DFT results

C22H28N2O4 [P-1, no. 2] by r2SCAN+rVV10 -> conduction-band effective mass 12.00 mₑ
M-YbTaO4 by DFT-r2SCAN -> net magnetic moment μ 0.17 μB per atom [observed: YbTaO4 (M' monoclinic, P2/c): saturation moment per atom = 0.249 μB (powder, isothermal magnetization up to 14 T)]
ScPd4Au [Cmmm, no. 65] by DFT-r2SCAN -> electronic density of states N(EF) with SO coupling 0.29 per eV per atom
Co2RhGa3 [P4/mmm, no. 123] by DFT-r2SCAN -> ρλ along the worst axis 38.8 ×10⁻¹⁶ Ω m²
NiPd8Ag2 [C2/m, no. 12] by DFT-r2SCAN -> n(Ni 3d) per atom summed over filled states 8.5, centroid of the occupied Ni 3d PDOS (EF = 0) -2.46 eV, n(Pd 4d) per atom summed over filled states 9.3, centroid of the occupied Pd 4d PDOS (EF = 0) -2.42 eV, n(Ag 4d) per atom summed over filled states 9.8, centroid of the occupied Ag 4d PDOS (EF = 0) -4.29 eV
Pt3As2 [C2/c] by DFT-r2SCAN -> average Bader volume of Pt 18.2 Å3, average Bader volume of As 15.5 Å3
K3EuV2O8 [P21/m] by DFT-HSE06 -> theoretical smallest valence-to-conduction band separation at the same k-point 3.23 eV
EuBr3·6H2O [P2/c, no. 13] by r2SCAN+rVV10 -> n(H 1s) per atom summed over filled states 0.4, occupied H 1s band center relative to the valence band maximum -6.72 eV, n(Br 4p) per atom summed over filled states 5.5, occupied Br 4p band center relative to the valence band maximum -0.54 eV
Ba7Pd4Pt [Cm, no. 8] by DFT-r2SCAN -> mean atomic volume 36.6 Å³/atom
Rb2PtAs2S6 [P-3, no. 147] by r2SCAN+rVV10 -> valence-band separation Ev1 − Ev2 0.49 eV
SrLaAu4 [Immm] by DFT-r2SCAN -> unscreened free-electron (Drude) plasma energy 4.38 eV, lowest unscreened intraband plasma energy over electric-field directions 3.71 eV, position of the lowest plasmon resonance 8.54 eV, plasmonic figure of merit −ε′/ε″ at 633 nm 0.46, solar absorptance of an opaque sample 42 %, T_vis of a 10 nm film 43 %
MnNi6Rh [P4/mmm, no. 123] by DFT-r2SCAN -> ρλ along the worst axis 8.36 ×10⁻¹⁶ Ω m², charge-current spin polarization Pj 60 %
NaBa3OsO6 [R-3c, no. 167] by DFT-r2SCAN -> mean atomic volume 16.1 Å³/atom
W3Se2S4 [P3m1] by r2SCAN+rVV10 -> average Bader volume of W 13.2 Å3, average Bader volume of Se 24.2 Å3, average Bader volume of S 21.9 Å3
HfMoAl [Pnma, no. 62] by DFT-r2SCAN -> average interband contribution to Im(ε) in the 800–2500 nm range 34
TiPTe [Immm, no. 71] by DFT-HSE06 -> theoretical Eg (with SOC) 0.00 eV